Computed values

GGA-PBEsol predicts that HfTiNbGa (P4mm, tetragonal) has an average volume per atom of 17 Å³/atom.

r2SCAN meta-GGA predicts that YSbO4 (I41/a) has an average volume per atom of 13 Å³/atom.

GGA-PBEsol gives Li2PbSe2 (P-3m1, trigonal) an average volume per atom of 22 Å³/atom.

PET-OMAD-S (machine-learned potential) gives KAuC2 (P4/mmm) an average volume per atom of 23 Å³/atom.

SG4 gives 33R-silicon carbide (R3m, rhombohedral) (+3% biaxial strain in the (0001) plane) an average volume per atom of 11 Å³/atom. Experimentally, unstrained SiC (P3m1) has a volume of 10.34 Å³/atom (diffraction).

r2SCANh gives β-Ge3N4 (P63/m) (at 10 GPa) an average volume per atom of 12 Å³/atom.

rVV10 predicts that BiSbAlS4Br (Cm) (-2.4% biaxial strain in the (001) plane) has an average volume per atom of 24 Å³/atom.

GGA-PBEsol gives AgTaCl6 (R-3, rhombohedral) an average volume per atom of 24 Å³/atom.